Simulation summary

Na₂PbOTe (space group P4/mmm) / PBEsol / bulk modulus: 48 GPa
HfRh (space group P2₁/m) / PET-OMat-S (machine-learned potential) / volume: 17.8 Å³ per atom [lab value: HfRh (Pm-3m): volume 16.80 Å³/atom (diffraction)]
CaYC₄ (space group Cmmm), +1% [001] uniaxial strain / r2SCAN (remark: without LO-TO splitting) / top optical phonon: 1819 cm⁻¹
TiZr2 (space group P6/mmm) / r2SCAN / density: 6.137 g/cm³ / mean distance to the nearest neighbour: 2.885 Å / lattice constant a: 4.884 Å / lattice constant c: 3.016 Å / mean distance from the Ti site to its 14 nearest neighbours: 3.172 Å
rock-salt calcium monoselenide / PBEsol / volume: 25.4 Å³ per atom
LaScNi₂Al₄ (space group Amm2) / r2SCAN / resistivity at 300 K: 67.6 μΩ cm
Y₂Co₂RhSi (space group C2/m) / r2SCAN / elastic Debye temperature: 354.3 K
ZrTaMo₂Ge₂ (space group P4mm) / optB86b-vdW / calculated band gap: 0.00 eV
LuScTi4Co6 (space group I4/mmm) / MS-PBEl (remark: doubtful: it includes the strain energy of another functional's geometry) / energy of mixing from ScTi2Co3 and LuTi2Co3 in the P4/mmm structure: -58.98 meV/atom
Nb3As (space group Pm-3n) / r2SCAN / volume: 16.8 Å³ per atom [lab value: Nb3As (P42/n): volume 17.22 Å³/atom (diffraction)]
Cs₂KLa₃Se₆ (space group C2/m) / HSE06 / calculated band gap: 3.01 eV
BaPt₃Ni₂ (space group P6/mmm) / HSE06 / lowest optical phonon at the zone centre (negative if imaginary): 82.28 cm⁻¹
PbB₂ZrS₃O₃ (space group P1) / AM05 (remark: doubtful: it includes the strain energy of another functional's geometry) / energy of mixing from PbB2ZrO6 and PbB2ZrS6 in the R-3 structure: -9.039 meV/atom
AlRhF₆ (space group R3̄), -1.5% [11̄00] uniaxial strain / LDA / calculated band gap: 1.70 eV
CaMg₅P₄ (space group P3̄m1), +1.6% equibiaxial strain in (0001) / PBEsol / static permittivity: 19.1
Ge3Si2C (space group P3m1), -0.5% biaxial strain in the (10-10) plane / SevenNet-0 (machine-learned potential) / volume: 18.0 Å³ per atom